{"compound": "Fe", "system": "(001) thin film, ~14 Å thick", "method": "r2SCAN", "remark": "doubtful", "E_vac − EF [eV]": 5.02}
{"compound": "Zr₂N", "space_group": "P4₂/mnm", "system": "(100) slab, 8.1 Å thick layer", "method": "PBE", "electronic density of states near the Fermi level (within about 0.2 eV) [states/eV per atom]": 1.011}
{"compound": "baddeleyite (ZrO₂)", "system": "(010) slab, 10.4 Å thick layer", "experiment": "bulk ZrO2 (monoclinic, P21/c): smallest direct gap = 5.3 eV (electron energy loss spectroscopy)", "method": "HSE06@PBE", "theoretical Eg^dir [eV]": 3.471}
{"compound": "CaCH2O3Cl", "space_group": "C2/m", "system": "neutral C vacancy, 32-atom cell", "method": "HSE06@PBE", "theoretical maximum gap around the Fermi energy [eV]": 4.384, "theoretical highest occupied to lowest unoccupied eigenvalue gap [eV]": 4.384}
{"compound": "B₂NP", "space_group": "R3m", "method": "revPBE", "theoretical band gap [eV]": 0.44}
{"compound": "CdS", "space_group": "P6₃mc", "experiment": "CdS (hexagonal, P63mc): formation enthalpy = -161.9 kJ/mol", "method": "PBE", "formation enthalpy [eV/atom]": -0.66}
{"compound": "rhombohedral Sb", "system": "point defect Ge_Sb, 6.25% Ge doping", "method": "vdW-DF-cx", "remark": "doubtful", "electronic density of states near the Fermi level (within about 0.4 eV) [states/eV per atom]": 0.236}
{"compound": "ordered Hf₀.₂₅Zr₀.₂₅Ti₀.₅N", "space_group": "I4/mmm", "system": "(100) slab, 6.6 Å thick layer", "method": "PBE", "electronic density of states near the Fermi level (within about 0.2 eV) [states/eV per atom]": 0.415}
{"compound": "SnTaS₂Se₂", "space_group": "P2/m", "method": "PBE+D3(BJ)", "V/N [Å³/atom]": 22.8}
{"compound": "Cr₂ThSi₂", "space_group": "I4/mmm", "experiment": "a = 4.043, c = 10.577 Å (Cr2ThSi2 type, X-ray diffraction)", "method": "PBEsol", "lattice parameter a [angstrom]": 4.025, "unit-cell parameter c [angstrom]": 10.36}
{"compound": "Pb₂CdRh₂Ge", "space_group": "Fmm2", "method": "SCAN", "electronic density of states near the Fermi level (within about 0.4 eV) [states/eV per atom]": 0.499}
{"compound": "GeSi₃C₃Sn", "space_group": "P3m1", "system": "point defect V_Si× (next to 3 C), supercell size: 32 atoms, reference: pure elements", "method": "PBEsol", "remark": "doubtful", "formation energy E_f [eV]": -1.13}
{"compound": "wurtzite HgTe", "space_group": "P63mc", "system": "(11-20) surface, 4.6 Å film", "experiment": "HgTe (F-43m): electron affinity = 5.5 eV", "method": "HSE06", "electron affinity (EA) [eV]": 3.28}
{"compound": "BiYSSe₂", "space_group": "R3m", "system": "atomically thin sheet, 2 monolayers", "method": "LDA", "energy of cleavage [J m⁻²]": 0.35}
{"compound": "InB2Al3P6", "space_group": "Cm", "method": "PBE+D3(BJ)", "remark": "doubtful: it includes the strain energy of another functional's geometry", "formation enthalpy [eV/atom]": -0.27}
{"compound": "NiCoGeSi", "space_group": "Pmc2₁", "system": "(010) slab, 11.5 Å thick layer", "method": "LDA", "surface energy [J m⁻²]": 2.55}